Q: What does HSE06 give for spinel zinc gallate (+3% uniaxial deformation along [110])?
A: The volume per atom is 10 Å^3/atom.

Experimentally, AlPO4 (P3221) has a volume of 12.88 Å³/atom (298 K, diffraction).
Q: What does BLYP give for beta-cristobalite aluminium phosphate?
A: The volume per atom is 18 Å^3/atom.

Q: What does LDA give for antiperovskite Mg₃NAs (Pm-3m)?
A: The volume per atom is 14 Å^3/atom.

Q: What does PET-MAD-S 1.6 (machine-learned potential) give for HZO (HfZrO₄) (I-4m2) (+1.5% isotropic strain within the (001) plane)?
A: The volume per atom is 14 Å^3/atom.

Q: What does r2SCAN+SOC give for VPdNi₂Ge₂ (P4mm)?
A: The volume per atom is 13 Å^3/atom.

Task: estimate the HSE06 result for In₅AlP₄As₂ (P3m1) (+0.8% isotropic strain within the (0001) plane).
Answer: volume per atom 26 Å^3/atom

Experiment gives Ga2Se3 (Cc) a volume of 24.56 Å³/atom (diffraction).
Q: What does PBEsol give for beta-Ga2Se3 (Cc)?
A: The volume per atom is 24 Å^3/atom.

Task: estimate the rVV10 result for SnTiO₃ (P2₁/m) (+2.4% isotropic strain within the (010) plane).
Answer: volume per atom 15 Å^3/atom